Computed values

When tetragonal Sc2AlN3 in I4/mmm, tetragonal (+3% uniaxial strain along [110]) is calculated with SevenNet-0+D3(BJ) (machine-learned potential), the strain energy per atom is 9.568 meV atom⁻¹ and the longitudinal stress in uniaxial tension (+) or compression (−) is 9.298 GPa.

When unstrained RuS2 (Pa-3) is measured, the band gap is 1.3 eV (indirect). When pyrite ruthenium(IV) sulfide in Pa-3, cubic (on the lattice of NiS2) is calculated with HSE, the theoretical band gap Eg is 1.50 eV.

When SiGe5N8 in Pm (+1.2% biaxial strain in the (001) plane) is calculated with GGA-PBEsol (remark: doubtful), the harmonic mean of the directional hole effective masses is 1.558 m0 and the strain energy per atom is 3.481 meV atom⁻¹.

When rhombohedral silver cobaltite in R-3m, rhombohedral (+1.5% uniaxial strain along [0001]) is calculated with GGA-PBE (remark: without LO-TO splitting), the highest Γ-point phonon frequency is 598 cm-1.

We ran PET-OMAD-S (machine-learned potential) on rhombohedral ordered In0.75Ga0.25Sb0.25P0.75 in R3m, rhombohedral (-1.5% biaxial strain in the (0001) plane) and found that its lowest optical phonon frequency at Γ (imaginary shown as negative) is 47.87 cm-1.

We ran rev-vdW-DF2 on InPN2 in Pmmn and found that its cell volume per atom is 15.8 Å^3/atom.

We ran r²SCAN on orthorhombic ordered Si0.5Ge0.5 in Pmm2, orthorhombic and found that its cell volume per atom is 21.4 Å^3/atom.

When CaF2-type cobalt disilicide (-3% uniaxial strain along [111]) is calculated with r²SCAN, the lowest optical phonon frequency at Γ (imaginary shown as negative) is 343.1 cm-1.

As measured, LiFePO4 (Pnma) has an ordered moment of 3.93 μB (olivine, single crystal, for Fe, 10 K, single-crystal neutron diffraction). When olivine lithium ferrophosphate is calculated with HSE03 (remark: not the ground state), the maximum local spin moment is 3.709 μ_B.

When FeSi-type ruthenium monosilicide in P2_13, cubic (-1.5% uniaxial strain along [111]) is calculated with GGA-PBE, the strain energy per atom is 3.226 meV atom⁻¹ and the longitudinal stress in uniaxial tension (+) or compression (−) is -5.147 GPa.

When Ta3NbCo8 in R3m (no spin) is calculated with GGA-PBEsol, the electronic density of states near the Fermi level (within about 0.4 eV) is 1.432 states/eV per atom and the E − E(FM start) is 1.15 meV per Co atom.

When trigonal ZrMoCN in P3m1, trigonal is calculated with r²SCAN, the lattice parameter a is 3.099 Å, the unit-cell edge length c is 5.630 Å, the crystal density is 7.559 g cm⁻³ and the mean NN distance is 2.230 Å.